Compound, Symmetry, Case, Method, Remark, Result, measured
Mg₃CdHf₄Co₆, No. 6, -, r2SCAN meta-GGA, -, E_f 0.07 eV atom⁻¹, -
MgHgPb2As4, I-4, on the lattice of MgHgSn2As4, GGA-PBEsol, -, VRH shear modulus G 15.84 GPa; Hill Young's modulus EH 43.69 GPa; elastic stiffness c11 72.98 GPa; elastic stiffness c12 55.01 GPa; elastic stiffness c13 53.33 GPa; elastic stiffness c33 72.29 GPa, -
Ba₂RuPbS₆, No. 123, at a pressure of 4 GPa, r2SCAN+SOC, -, density of electronic states g(E) within roughly 0.2 eV on either side of the Fermi level 0.328 states/eV per atom; largest local spin magnetic moment μ_spin 1.949 Bohr magnetons; largest absolute orbital contribution to an atom's magnetic moment 0.056 Bohr magnetons, -
SrTiO₃, No. 74, -, evGW@r2SCAN, -, strong-absorption onset (α = 10 μm⁻¹) 4.638 eV; optical reflectance for 589 nm light 14.22 %; n(589 nm) 2.211; optical extinction coefficient at a wavelength of 589 nm 0.000; n(193 nm) 2.733; optical extinction coefficient at a wavelength of 193 nm 1.498, "SrTiO3 (Pm-3m): refractive index = 2.409 (single crystal, at 589 nm)"
Ru₃Pt₂Ni, No. 156, -, WC, -, density of electronic states g(E) within roughly 0.2 eV on either side of the Fermi level 1.270 states/eV per atom, -
Mg2PN3, Cmc21, +1.2% uniaxial strain along [010], HSE06 hybrid DFT, -, cell volume per atom 10.7 Å³/atom, unstrained Mg2PN3 (Cmc21): volume = 10.87 Å³/atom (diffraction)
Si₂CGe, No. 35, uniaxially strained by +3% along [001], GFN1-xTB (tight binding), -, density of electronic states g(E) within roughly 0.4 eV on either side of the Fermi level 0.060 states/eV per atom, -
Nb₂RuCo₃, No. 166, -, MACE-MPA-0 (machine-learned potential), without LO-TO splitting, ω_max(Γ) 309 cm^-1, -
La₂TiN₂Se₂, No. 139, -, DFT-LDA, doubtful: it includes the strain energy of another functional's geometry, E_f -1.96 eV atom⁻¹, -
NiAs-type TiTe, -, at a pressure of 3 GPa, DFT-LDA, -, density of electronic states g(E) within roughly 0.2 eV on either side of the Fermi level 0.689 states/eV per atom; average Fermi velocity 2.088 10⁵ m/s, -
Li2MgY3S6, C2/m, +0.75% shear strain between [001] and [010], PET-MAD-S 1.6 (machine-learned potential), -, ΔE vs. the undeformed cell 0.111 meV/atom; shearing stress 0.254 GPa, -
Sc3S2, R-3m, -1.5% biaxial strain in the (10-10) plane, GGA-PBEsol, -, cell volume per atom 18.6 Å³/atom, -
TaIr₂, No. 227, -, HSE06 hybrid DFT, -, cell volume per atom 15.7 Å³/atom, -
Sr₃Ge₂O₇, No. 139, -, LAK, -, computed energy band gap 2.63 eV, -
CaMgV₂O₇, No. 5, -, PET-OMAD-S (machine-learned potential), without LO-TO splitting, ω_max(Γ) 899 cm^-1, -
ordered Hf₀.₈Zr₀.₂Se₂, -, "two-dimensional (2D) nanosheet, in-plane strain: +3%, biaxial", DFT-LDA, -, VBM depth below vacuum 6.07 eV, -
CaAt2, P-3m1, -, DFT-LDA, -, me* 0.20 m₀, -
C₄H₁₂Br₄CuN₂, No. 15, at a pressure of 6 GPa, r2SCAN+D4, -, cell volume per atom 9.8 Å³/atom, -
Na₂Ta₂Se₃S, No. 156, "(0001) biaxial strain, ε = +2%", SevenNet-l3i5 (machine-learned potential), -, cell volume per atom 20.8 Å³/atom, -
PuAu5, P6/mmm, -, HSE06 hybrid DFT, -, density of electronic states g(E) within roughly 0.2 eV on either side of the Fermi level 0.477 states/eV per atom; spin polarisation near the Fermi level 35.05 %; largest local spin magnetic moment μ_spin 5.046 Bohr magnetons, -
VNi₈, No. 139, -, PET-OMat-S (machine-learned potential), -, lowest optical-branch frequency at the BZ center (negative for an imaginary mode) 175.3 cm^-1, -
In₂AgAu₃Sn₃, No. 156, -, r2SCAN meta-GGA, -, E_f -0.16 eV atom⁻¹, -
K2NiF4-type Ba₂ZrO₄, -, -, r2SCAN meta-GGA, -, cell volume per atom 16.9 Å³/atom, volume = 17.16 Å³/atom (diffraction)
Ti₅N₄, No. 166, -, r2SCAN meta-GGA, -, cell volume per atom 10.5 Å³/atom, -
InSbS, No. 12, -, MACE-MPA-0+D3(BJ) (machine-learned potential), without LO-TO splitting, ω_max(Γ) 275 cm^-1, -
GaAlBP3, Cm, -, r2SCAN meta-GGA, -, vL (polycrystal) 7.953 km/s; S-wave velocity of the polycrystalline material 4.766 km/s; elastic Debye temperature θD 608.5 K, -
Mo₃Se₃S₂Te, No. 8, -, r2SCAN+D3(BJ), -, E_f -0.76 eV atom⁻¹, -
AgZnNbO₄, No. 82, -, r2SCAN meta-GGA, -, cell volume per atom 16.5 Å³/atom, -
PtCoGeSi, Pm, -, r2SCAN meta-GGA, -, E_f -0.45 eV atom⁻¹, -
Ta₃PbC, No. 63, -, r2SCAN meta-GGA, -, cell volume per atom 17.0 Å³/atom, -
Li₅CuO₂Te, No. 123, -, GGA-PBEsol, -, computed energy band gap 1.54 eV, -
ZrS₂O₆, No. 164, -, DFT-LDA, -, hole effective mass (harmonic mean over directions) 1.566 m₀, -